{"compound": "cubic Rb₃CoH₆", "space_group": "Fm3̄m", "method": "optB86b-vdW", "mean atomic volume [Å3/atom]": 15.1}
{"compound": "Zr2Nb2B3", "space_group": "C2/m", "method": "r2SCAN+rVV10", "E_form [eV atom⁻¹]": -0.47}
{"compound": "rhombohedral C₄Cl₃CoO₄Ge", "space_group": "R3", "method": "PET-OMat-S+D3(BJ) (machine-learned potential)", "remark": "without LO-TO splitting", "highest optical phonon frequency at Γ [1/cm]": 2123}
{"compound": "tetragonal PbNiBiF", "space_group": "P4/nmm", "method": "r2SCAN", "average DOS within approximately ±0.2 eV of the Fermi level [states/eV per atom]": 0.601}
{"compound": "monoclinic Pd₂Ni₂In₂BiSb", "space_group": "Pm", "method": "r2SCAN", "crystallographic density Dx [g/cm³]": 9.575, "mean nearest-neighbor separation [Å]": 2.650, "a [Å]": 5.313, "b-axis lattice constant [Å]": 4.085, "c [Å]": 7.117, "conventional unit-cell parameter β [deg]": 90.49}
{"compound": "rhombohedral Fe₄PdAl₂", "space_group": "R3̄m", "system": "at 2 gigapascals", "method": "PBEsol+DMFT", "largest long-lived d-shell local moment in the paramagnetic state [Bohr magnetons]": 1.959, "maximum instantaneous local moment of a d shell [Bohr magnetons]": 2.412}
{"compound": "LaCdPS", "space_group": "R-3m", "method": "SevenNet-0 (machine-learned potential)", "E_form [eV atom⁻¹]": -1.23}
{"compound": "orthorhombic PbGe₂Si₅", "space_group": "Pmm2", "system": "at 2 gigapascals", "method": "GFN1-xTB (tight binding)", "mean atomic volume [Å3/atom]": 24.0}
{"compound": "Ge2HfCl7F", "space_group": "Cm", "method": "LDA", "remark": "doubtful", "effective mass of electrons [m_0]": 0.65}
{"compound": "orthorhombic CoCu₄Al₇", "space_group": "Cmm2", "method": "SG4", "average DOS within approximately ±0.4 eV of the Fermi level [states/eV per atom]": 0.404}
{"compound": "orthorhombic Ru₅Ni₃", "space_group": "Cmmm", "method": "r2SCAN", "mean atomic volume [Å3/atom]": 12.5}
{"compound": "rhombohedral AgI₃", "space_group": "R3̄m", "system": "at 3 gigapascals", "method": "CAM-B3LYP", "theoretical energy band gap [eV]": 3.09}
{"compound": "tetragonal Sr₄CdS₅", "space_group": "I4/mmm", "method": "TASK", "effective mass of electrons [m_0]": 0.45}
{"compound": "cubic CSe₂", "space_group": "Pa3̄", "system": "at 2 gigapascals", "method": "HSEsol", "theoretical energy band gap [eV]": 2.72}
{"compound": "tetragonal LaPtGa₅", "space_group": "P4/mmm", "method": "PET-OMat-S (machine-learned potential)", "Hill-averaged shear modulus GH [GPa]": 44.92, "isotropic Young's modulus in the Voigt–Reuss–Hill (VRH) scheme [GPa]": 111.8, "elastic constant C11 [GPa]": 146.8, "elastic constant C12 [GPa]": 21.63, "elastic constant C13 [GPa]": 46.73, "elastic constant C33 [GPa]": 133.9}
{"compound": "tetragonal Sr₃Fe₂O₄I₂", "space_group": "I4/mmm", "method": "PBEsol+SOC", "net spin moment [μB per atom]": 0.62}
{"compound": "Co3Ni", "space_group": "P63/mmc", "system": "at 8 GPa", "method": "PBEsol", "mean atomic volume [Å3/atom]": 10.0}
{"compound": "C18H12N6NiS4", "space_group": "P-1", "system": "at 1 GPa", "method": "SevenNet-l3i5+D3(BJ) (machine-learned potential)", "remark": "without LO-TO splitting", "highest optical phonon frequency at Γ [1/cm]": 3285}
{"compound": "cubic Cr₄N", "space_group": "Pm3̄m", "method": "SevenNet-0 (machine-learned potential)", "E_form [eV atom⁻¹]": -0.29}
{"compound": "MnGeO₃ ilmenite", "system": "-1% (0001) biaxial strain", "experimental value": "unstrained MnGeO3 (Pbca): volume = 12.07 Å³/atom (diffraction)", "method": "rigid-ion Morse (force field)", "mean atomic volume [Å3/atom]": 10.4}
{"compound": "cubic In₇Te", "space_group": "Fm3̄m", "system": "+1.6% axial strain in the [111] direction", "method": "r2SCAN+SOC", "remark": "doubtful: the k-mesh, or the interpolation on it, may be too coarse", "average DOS within approximately ±0.2 eV of the Fermi level [states/eV per atom]": 0.360}
{"compound": "tetragonal Ag₂NiAu", "space_group": "P4/mmm", "system": "at 1.5 gigapascals", "method": "HISS+SOC", "theoretical energy band gap [eV]": 0.00}
{"compound": "rhombohedral RbCl", "space_group": "R3m", "method": "r2SCAN+D3(BJ)-ATM", "hole effective mass (harmonic mean over directions) [m_0]": 1.867}
{"compound": "monoclinic Nb₄Ni₃Ir₅", "space_group": "Pm", "method": "SevenNet-0 (machine-learned potential)", "mean atomic volume [Å3/atom]": 14.9}